[SevenNet-0 (machine-learned potential)] CsLaTi2O6 [C2/m]: volume per atom = 17.8 Å3/atom
[rev-vdW-DF2] ZrPdIn2 [P4/mmm]: volume per atom = 19.9 Å3/atom
[PET-OMat-S (machine-learned potential)] tetragonal PdCu₂Ti [P4/mmm]: volume per atom = 13.9 Å3/atom
[r2SCAN] orthorhombic GaScMgO₄ [Imma]: volume per atom = 10.9 Å3/atom
[PBEsol] hexagonal SiGe [P6₃/mmc]: volume per atom = 17.6 Å3/atom
[rVV10] rhombohedral platinum diselenide [R3̄m], external pressure of 2 GPa: volume per atom = 22.4 Å3/atom [observed: PtSe2 (P-3m1) at ambient pressure: volume 20.18 Å³/atom (diffraction)]
[PET-OMAD-S+D3(BJ) (machine-learned potential)] tetragonal CaAgCsH₄ [I4mm] (remark: doubtful: it relaxed to a cell whose proportions differ from the given one's by over 8%): volume per atom = 16.5 Å3/atom
[r2SCAN] rhombohedral Co₂LiIO₆ [R3]: volume per atom = 9.8 Å3/atom